rigid-ion Morse (force field) predicts that Mg4SnSiO8 (P3m1) (remark: without LO-TO splitting) has a highest zone-center phonon of 888 cm-1.

GGA-PBEsol gives a nanosheet of ZrSnS4 (uniaxial strain of +3% in the sheet plane, transverse to the shortest primitive vector, no Poisson relaxation) (remark: without LO-TO splitting) a highest zone-center phonon of 337 cm-1.

SevenNet-0+D3(BJ) (machine-learned potential) gives zinc-blende InP (F-43m) (-0.5% uniaxial strain along [110]) (remark: without LO-TO splitting) a highest zone-center phonon of 279 cm-1. Measurements on InP (F-43m) find a highest zone-centre phonon of 304 cm⁻¹ (at room temperature, by Raman scattering, on a single crystal).

GGA-PBE predicts that polar orthorhombic hafnium dioxide (#29) (remark: without LO-TO splitting) has a highest zone-center phonon of 720 cm-1. Experimentally, HfO2 (P21/c) has a highest zone-centre phonon of 773 cm⁻¹ (Raman scattering).

GGA-PBEsol gives CsAg2In2As3 (#115) (remark: without LO-TO splitting) a highest zone-center phonon of 189 cm-1.

GGA-PBE gives ordered Sn0.5Si0.5O2 (#20) (+1.6% [100] uniaxial strain) (remark: without LO-TO splitting) a highest zone-center phonon of 1023 cm-1.

PBE+D3(BJ) predicts that InB3N4 (Imm2) (remark: without LO-TO splitting) has a highest zone-center phonon of 1637 cm-1.

MACE-MPA-0 (machine-learned potential) predicts that CuTaO3 (Cmcm) (remark: doubtful: it relaxed to a cell whose proportions differ from the given one's by over 8%; without LO-TO splitting) has a highest zone-center phonon of 781 cm-1.